Computed values

r2SCAN meta-GGA predicts that SrCo4O8 (space group R-3m) (remark: the magnetic order is undecided) has a highest magnetic moment on any atom of 0.42 Bohr magnetons, a magnetization of 0.15 T and an energy change from FM to the most stable non-FM ordering of 0.0 meV per magnetic atom.
HSE06 hybrid DFT gives BaCaS2 (space group P4/mmm) a calculated energy gap of 3.20 eV.
r2SCAN meta-GGA predicts that Ba2PrGaS5 (space group Ima2) has an E_form of -2.02 eV/atom.
r2SCAN, Reuss's bound at 300 K gives Zn2TiO4 (space group P4322) a r2SCAN Reuss-averaged bulk modulus at 300 K of 171.4 GPa. In experiments on Zn2TiO4 (alloy, Fd-3m), the bulk modulus is 162 GPa (synchrotron XRD in a diamond-anvil cell).
r2SCAN+rVV10 gives ordered ZnTe0.8Se0.2 (space group P3m1) an E_form of -0.57 eV/atom.
r2SCAN meta-GGA gives the Y2Cu2Zn (112) surface (space group Immm) a surface formation energy of 1.19 J/m^2.
r2SCAN meta-GGA gives AlZr31N32 (space group Pm-3m) a mass density of 7.17 g/cm³, a ΔE vs. competing phases of 43 meV atom⁻¹, a cohesive energy of 7.11 eV/atom and a DOS at E_F of 0.28 per eV per atom.
the study of a defect (r2SCAN, against HSE06's band edges, with one trapped carrier's self-interaction removed) predicts that substitutional K on the Pb site in Pb4TiO6 (space group Cc) has an E_form (mid-gap Fermi level, growth conditions favoring the defect) of -0.30 eV.
r2SCAN meta-GGA predicts that CaYIO6 (space group P-31c) has a volume per atom of 14.0 A^3/atom.
HSE06 hybrid DFT predicts that ZnAl2Se4 (space group I-4) has a calculated min. direct gap of 3.36 eV. As measured, it has a band gap of 3.68 eV (single crystal, 10 K, direct, from A exciton series limit, E||c, excitonic reflection spectra).
r2SCAN meta-GGA gives Zr6FeGa2 (space group P-62m) a highest magnetic moment on any atom of 1.37 Bohr magnetons, a magnetization of 0.00 T, an absolute value of the spin polarization at E_F of 0.00 % and an energy change from FM to the most stable non-FM ordering of -11 meV per magnetic atom.
r2SCAN meta-GGA gives the neutral O vacancy in Ba4Cu2Sc2O9 (space group Fmmm) (O-rich) a formation energy of 1.19 eV.